Simulation summary

Ta5NbN6 (Pmm2), neutral Nb(Ta) defect (site 1 of 3), 24-atom simulation cell
functional: PBEsol
average DOS within approximately ±0.4 eV of the Fermi level: 0.098 states/eV per atom

chalcopyrite CuTlSe2(1 1 0) surface, d_slab = 8.3 Å
functional: PBEsol
ionization energy: 4.9 eV

delafossite PdCoO2 (R-3m), (11-20) surface, 5.6 Å film
functional: r2SCAN
workfunction: 4.8 eV
measured: PdCoO2 (R-3m): work function 7.8 eV (single crystal, (0001) face, scanning tunnelling microscopy)

InScO3 (R3c), Ce(In) defect, 1 out of 8
functional: HSE06
calculated max. energy gap near EF: 3.081 eV
calculated electronic gap between occupied and empty levels: 1.047 eV
net spin magnetization integrated over the cell: 1 Bohr magnetons
maximum site-projected spin moment: 0.911 Bohr magnetons

GePtS2Se2 (P2/m), two-dimensional crystal, 1 ML
functional: HSEsol
calculated E_gap: 1.8 eV

zirconium silicate (ZrSiO4), thin (001)-oriented layer, roughly 13 angstroms thick
functional: HSE06@PBE
conduction band minimum below the vacuum level: 2.4 eV

KLiTe (P4/nmm), Cd(Li) defect, (001)-oriented, in-plane biaxial strain of +1.5%, 1 of 8 sites doped
functional: PBEsol
lattice constant a: 4.849 angstrom
lattice parameter c: 7.695 angstrom
average distance from the dopant site to its 4 nearest neighbors: 3.005 angstrom
volumetric strain based on volume per atom: 1.909 %

silver (Ag), (1 1 1) facet, d_slab = 14.0 Å
functional: PBEsol
surface energy γ: 1.0 J m⁻²
measured: Ag (Fm-3m): mean surface energy 1.13 J/m² (solid-vapor interface)

BeMgO2(11-20) surface (P3m1), d_slab = 9.1 Å
functional: LDA
conduction band minimum below the vacuum level: 2.2 eV

rhombohedral copper scandium oxide, neutral v(O) defect, 28-atom simulation cell, with respect to the elemental phases
functional: PBEsol
formation energy E_f: 5.4 eV

GaAlN2 (Cm), neutral Ga vacancy (site 2 of 3), 24-atom cell
functional: PBEsol
mean radial displacement of the defect's first coordination shell (positive outward): 0.187 angstrom
maximum host-atom displacement: 0.243 angstrom

lanthanum aluminate (LaAlO3) (Imma), Ce(La) defect, doped with 25% cerium
functional: PBEsol
remark: doubtful
calculated electronic gap between occupied and empty levels: 0.091 eV

silver tin diselenide (AgSnSe2) (R-3m)
functional: PBE
average DOS within approximately ±0.4 eV of the Fermi level: 0.284 states/eV per atom

Ti6CN5 (P-1), P substituting for N (site 1 of 3), 1 in 10
functional: PBEsol
average DOS within approximately ±0.4 eV of the Fermi level: 0.395 states/eV per atom

CrSi (P213), (001) surface, 4.5 Å film
functional: PBEsol
remark: doubtful
average DOS within approximately ±0.2 eV of the Fermi level: 0.570 states/eV per atom

wurtzite tin carbide(10-10) surface (P63mc), H-terminated 15.4 Å slab
functional: PW91
conduction band minimum below the vacuum level: 2.7 eV